Simulation summary

- KAs2F7 (P21/c): r2SCAN+rVV10 calculated minimum direct band gap 5.40 eV
- Ir₂Be (I4/mmm): DFT-PBE magnetic moment 0.00 μ_B/atom
- Y₄Ni₄I (P3̄m1): r2SCAN+rVV10 crystal density 5.80 g/cc, cohesion energy 4.77 eV/atom, total density of states (TDOS) at E_F 0.988 per eV per atom
- Tl₂CdCl₄ (P2₁): r2SCAN+rVV10 V/N 30.4 Å3/atom
- AcNiGe₂ (I4₁/amd), (116) face, no spin: DFT (r2SCAN) work function Φ 3.37 eV
- EuGa₂H₂ (P3̄m1): DFT (r2SCAN) highest magnetic moment on any atom 6.68 μ_B, saturation magnetization 1.11 T, magnitude of the spin polarization at the Fermi level 62 %, magnetic energy difference ΔE = E_other − E_FM (lowest-energy other order) 11 meV per magnetic atom
- DyScS3 (Pnma): DFT (r2SCAN) E_form -2.30 eV/atom
- SrSnWO₅ (Pnma): DFT (r2SCAN) magnetic moment 0.00 μ_B/atom
- NpGe₂Si (P4/mmm): DFT (r2SCAN) highest magnetic moment on any atom 3.21 μ_B, saturation magnetization 0.00 T, magnitude of the spin polarization at the Fermi level 0.0 %, magnetic energy difference ΔE = E_other − E_FM (lowest-energy other order) -145 meV per magnetic atom
- antiperovskite Ca₃SnO, (110) face: DFT-PBE surface energy γ 0.84 J m-2
- Lu₃AcIr₄ (P4/mmm), (001) face, another cut: DFT (r2SCAN) surface energy γ 2.00 J m-2
- NbN electrode on HfO₂/SiO₂ (1.8 nm/1 nm) with 1 cap-plane Mg, 2 oxygen-plane N and 2 of the second-plane sites unoccupied: our DFT code (r2SCAN) transistor threshold voltage V_TH -0.00669 V, base-10 logarithm of the gate leakage current density -4.31 A/cm², effective workfunction 4.21 eV
- LiLa₂VO₆ (R3̄): hybrid DFT (HSE06) calculated minimum direct band gap 3.43 eV
- BaIrBe₂ (R3̄m): DFT (r2SCAN) magnetic moment 0.00 μ_B/atom
- ThMnGe (P4/nmm): DFT (r2SCAN) V/N 21.6 Å3/atom
- 500 °C-annealed WS₂ with a MoS₂ content of 40% and niobium doping of 10^20.55 cm⁻³ (growth conditions: 1100 °C, anion share 0.85, 10^−2 bar hydrogen): VASP (PBEsol with hybrid band edges) (remark: hydrogen from H2 or its compound with the anion, whichever gives it the lower chemical potential) base-10 logarithm of the hole concentration per cm³ 20.55, log10 of the solid solubility limit in atoms/cm³ 20.53, thermodynamic supersaturation 0.0126 eV
- layer of sphalerite-structure BP 12 micrometres thick containing 2 × 10¹⁵ dopants per cubic centimetre: PBE bands corrected to HSE06 with PBE electron-phonon scattering, in an energy-diffusion equation E(α_n = 10⁴ cm⁻¹) 0.963 MV/cm
- CoNi₄Ga₅ (R3̄m): DFT (r2SCAN) magnetic moment 0.12 μ_B/atom
- LiAu(IO₃)₄ (C2): DFT (r2SCAN) E_form -0.43 eV/atom
- PdSnF₈ (C2): rev-vdW-DF2 V/N 13.1 Å3/atom
- rhodium monotelluride (P6₃/mmc): DFT (r2SCAN) V/N 20.0 Å3/atom; vs experimental value: volume 19.51 Å³/atom (diffraction)
- 4H-SiC crystal grown in hydrogen (10^0 bar, 1550 °C, anion share 1) with Al incorporated at 10^19.5 cm⁻³: VASP (PBEsol) (remark: hydrogen from H2 or its compound with the anion, whichever gives it the lower chemical potential; in holes, at the solubility limit) log10 doping limit (cm⁻³) 19.52
- Th₃CN₂ (P3̄m1), (011̄1) face: DFT-PBE surface energy γ 1.22 J m-2
- zavaritskite (bismuth oxyfluoride): optB86b-vdW crystal density 9.25 g/cc; vs experimental value: density 9.21 g/cm³ (zavaritskite, from X-ray cell)